Calculations on trigonal FeNi5 intermetallic in P-3m1, no. 164 with PET-OMat-S (machine-learned potential) yield a formation energy of -0.01 eV/atom.
With PBE, we obtain for Heusler AuCuZn2 a formation energy of -0.15 eV/atom.
With PBE+rVV10L, we obtain for orthorhombic calcium strontium copper oxide CaSrCuO3 in Imm2, no. 44 (remark: doubtful: it includes the strain energy of another functional's geometry) a formation energy of -2.17 eV/atom.
Calculations on trigonal Sn2Ge3Si3 in P3m1, no. 156 with SevenNet-l3i5 (machine-learned potential) yield a formation energy of 0.09 eV/atom.
With PBE, we obtain for tetragonal hafnium titanium nitride Hf2Ti3N5 in I4/mmm, no. 139 a formation energy of -1.72 eV/atom.
Calculations on B3PSb2 in I-4m2 with PBEsol yield a formation energy of 0.21 eV/atom.
With LAK, we obtain for stannite-type copper zinc tin sulfide (remark: doubtful: it includes the strain energy of another functional's geometry) a formation energy of -0.66 eV/atom. In experiments on Cu2ZnSnS4 (I-4), the formation enthalpy is -467.6 kJ/mol.
Calculations on cubic Li2AgPd intermetallic in Fm-3m, no. 225 with PET-MAD-S 1.6 (machine-learned potential) yield a formation energy of -0.32 eV/atom.
Calculations on tetragonal barium chromium antimonide BaCrSb2 in I4/mmm, no. 139 with PBE yield a formation energy of -0.40 eV/atom.
With PBEsol, we obtain for trigonal Ni2Co5Pt3 intermetallic in P3m1, no. 156 a formation energy of 0.07 eV/atom.
Calculations on monoclinic Cd3Se3O10 in P2_1, no. 4 with WC (remark: doubtful: it includes the strain energy of another functional's geometry) yield a formation energy of -0.96 eV/atom.
With LDA, we obtain for K2AgCl3 in P-3m1 a formation energy of -1.58 eV/atom.
Calculations on monoclinic lithium cobalt tin oxide Li4Co3Sn5O16 in Cm, no. 8 with PBE+U yield a formation energy of -1.95 eV/atom.
With PET-MAD-S 1.6 (machine-learned potential), we obtain for TaWCN in R3m a formation energy of -0.44 eV/atom.
Calculations on Pb2ZrTiO6 in Pmm2 with LDA (remark: doubtful: it includes the strain energy of another functional's geometry) yield a formation energy of -2.69 eV/atom.
Calculations on rhombohedral indium gallium aluminum nitride InGa3Al2N6 in R3, no. 146 with PET-OMAD-S (machine-learned potential) yield a formation energy of -0.79 eV/atom.
Calculations on Ba3Zr2Te7 in I4/mmm with MACE-MPA-0 (machine-learned potential) yield a formation energy of -1.26 eV/atom.
Calculations on Pd3Cu in Pmmm with PET-OMat-S (machine-learned potential) yield a formation energy of -0.06 eV/atom.
Calculations on Pd6Si2Ge in P-6 with MS2 (remark: doubtful: it includes the strain energy of another functional's geometry) yield a formation energy of -0.66 eV/atom.
With SevenNet-l3i5 (machine-learned potential), we obtain for rhombohedral HfSiC2 in R3m, no. 160 a formation energy of -0.03 eV/atom.
Calculations on hexagonal Pt2Cu3Al3 intermetallic in P-6m2, no. 187 with MACE-MPA-0 (machine-learned potential) yield a formation energy of -0.49 eV/atom.
With PBE, we obtain for tetragonal thallium lanthanum tantalum oxide TlLaTa2O7 in P4/mmm, no. 123 (remark: doubtful: it includes the strain energy of another functional's geometry) a formation energy of -2.82 eV/atom.
Calculations on monoclinic tin molybdenum selenide SnMoSe4 in P2/m, no. 10 with r2SCAN (remark: doubtful: it includes the strain energy of another functional's geometry) yield a formation energy of -0.37 eV/atom.
With r2SCAN, we obtain for monoclinic tantalum niobium phosphide Ta2Nb3P5 in C2/m, no. 12 a formation energy of -0.64 eV/atom.
Calculations on SrBaZr2O6 in Pmm2 with SevenNet-l3i5 (machine-learned potential) yield a formation energy of -3.21 eV/atom.
With PET-OMat-S (machine-learned potential), we obtain for trigonal PbSiGe2 in P3m1, no. 156 a formation energy of 0.24 eV/atom.
With SevenNet-0 (machine-learned potential), we obtain for Li2TaNbS6 in R3 a formation energy of -0.99 eV/atom.
With PBE, we obtain for LaCoO2Se in Pmm2 a formation energy of -1.74 eV/atom.
With optB88-vdW, we obtain for orthorhombic CoFe intermetallic in Cmmm, no. 65 a formation energy of 0.01 eV/atom.
Calculations on orthorhombic Li2GeO3 (lithium metagermanate) in Cmc2_1, no. 36 with PBE yield a formation energy of -1.93 eV/atom.
Calculations on ZrSi2-type titanium digermanide with PBE yield a formation energy of -0.41 eV/atom.
Calculations on HfTaSnO6 in Imm2 with SevenNet-0 (machine-learned potential) yield a formation energy of -2.49 eV/atom.